DFT results

| compound | space group | system | lab value | theory | remark | result |
|---|---|---|---|---|---|---|
| C3Ge2Pb3Sn2 | P3m1 | - | - | DFT (LDA) | doubtful: it includes the strain energy of another functional's geometry | formation energy 0.97 eV per atom |
| ordered HgSe0.5Te0.5 | R-3m | - | - | revPBE | - | density of states within about 0.2 eV of the Fermi level 0.602 states/eV per atom; mean Fermi velocity 5.980 10⁵ m/s |
| ordered Ta0.125Nb0.875C | P2/m | - | - | MACE-MPA-0 (machine-learned potential) | - | formation energy -0.56 eV per atom |
| ordered Ge0.5Si0.5O2 | F-43m | - | - | MACE-MPA-0+D3(BJ) (machine-learned potential) | - | volume 19.1 Å³ per atom |
| SrPbNb2O6 | P4/mmm | - | - | SevenNet-l3i5 (machine-learned potential) | - | lowest optical phonon at the zone centre (negative if imaginary) 34.46 cm⁻¹ |
| MoSTe | R3m | (0001) biaxial strain, ε = -3% | - | PBE+rVV10L | - | volume 20.6 Å³ per atom |
| c-AsB | - | [110]–[001] shear strain: +1.12% | unstrained AsB (F-43m): refractive index 3.29 (at 657 nm, Fabry-Perot interference) | DFT-PBEsol | - | lowest optical phonon at the zone centre (negative if imaginary) 686.5 cm⁻¹; mean electronic relative permittivity 9.879; long-wavelength refractive index (mean over directions) 3.143 |
| MoO3 | - | two-dimensional crystal, both in-plane lattice constants changed by +0.8% | - | DFT-HSE06 | - | calculated band gap 3.28 eV |